Calculated properties

wurtzite ZnO (#186) / r2SCAN+rVV10 / longitudinal sound velocity 6.00 km/s / transverse speed of sound 2.64 km/s / T<sub>D</sub> 390 K [observed: longitudinal speed of sound 6.33 km/s, transverse speed of sound 3 km/s, Debye temperature 416 K (wurtzite, extrapolated to 0 K)]
beta-pyrochlore KOs<sub>2</sub>O<sub>6</sub> / r2SCAN+D3 / V/N 14.2 Å3/atom [observed: volume 14.25 Å³/atom (diffraction)]
ZrAu<sub>2</sub> (#139) / optB86b-vdW / cell parameter a 3.566 Å / c 8.794 Å [observed: a = 3.544, c = 8.732 Å (MoSi2 type)]
NaCl-type YbSe / PBE0 / heat of formation -2.18 eV per atom [observed: formation enthalpy -443.9 kJ/mol (298 K)]
CsLu7Se11 (Cmce) / HSE06+D3 / heat of formation -2.07 eV per atom
hexagonal Mn5Si3 (P63/mcm) / OFR2 / spin magnetic moment of Mn 2.83 μ_B [observed: ordered moment 2.3 μB (for Mn, the largest of the sites' moments)]
FeSi-type OsSi (P213) / LDA / cell parameter a 4.721 Å [observed: a = 4.729 Å]
chalcopyrite MgSiP<sub>2</sub> / HSE06 / calculated band gap 2.00 eV [observed: band gap 2.34 eV (chalcopyrite, UV-vis-NIR transmittance)]
SrGa<sub>2</sub>S<sub>4</sub> (#70), r²SCAN-relaxed geometry / mTASK / calculated band gap 4.45 eV [observed: band gap 4.4 eV (orthorhombic)]
α-BiNbO<sub>4</sub> / PBE / calculated band gap 3.05 eV [observed: optical gap 3.08 eV (at an unstated temperature, by diffuse reflectance, on a polycrystal)]
MgTe2O5 (Pbcn) / PBE+D3 / static ε<sub>r</sub> 16.0 [observed: static permittivity 10.5 (ceramic, at 5.3 GHz)]
full-Heusler Ru<sub>2</sub>TiSn / r²SCAN / heat of formation -0.65 eV per atom
orthorhombic GeS (#62) / r2SCAN+D3 (remark: D3 may have made this false) / heat of formation -0.28 eV per atom [observed: formation enthalpy -69 kJ/mol (298 K)]
Tl<sub>3</sub>TaS<sub>4</sub> (#217) / revPBE / heat of formation -0.70 eV per atom
matlockite-type PbBrF / PBE0 / calculated band gap 4.25 eV
zinc-blende GaSb / HSE06+D3 / cell parameter a 6.049 Å [observed: a = 6.09 Å (cubic, single crystal)]
Ba2ZrS4 (I4/mmm) / B3LYP / calculated smallest direct band-gap energy E<sub>g</sub>,dir 2.09 eV
Cr<sub>2</sub>SiO<sub>4</sub> (#70) / HSEsol / heat of formation -2.41 eV per atom
LaCoGe<sub>3</sub> (#107) / r2SCAN0 / heat of formation -0.43 eV per atom
KBaB<sub>5</sub>O<sub>9</sub> (#14), r²SCAN-relaxed geometry / G0W0 from r2SCAN, plus r2SCAN's shift by spin-orbit coupling / calculated smallest direct band-gap energy E<sub>g</sub>,dir 8.24 eV
wolframite InTaO<sub>4</sub>, r²SCAN-relaxed geometry / G0W0 from PBE / calculated smallest direct band-gap energy E<sub>g</sub>,dir 5.62 eV
KBiSe2 (R-3m) / RPBE / V/N 32.9 Å3/atom [observed: volume 30.22 Å³/atom (298 K, diffraction)]
CrCl<sub>3</sub> (#12) / PBEsol / cell parameter a 5.935 Å / b lattice parameter 10.278 Å / c 6.452 Å / lattice angle β 106.67 ° [observed: a = 5.96, b = 10.319, c = 6.116 Å (monoclinic, powder, 293 K, neutron diffraction, on the paper's own axes)]
PrPt2 (Fd-3m) / rev-vdW-DF2 / cell parameter a 7.785 Å [observed: a = 7.709 Å]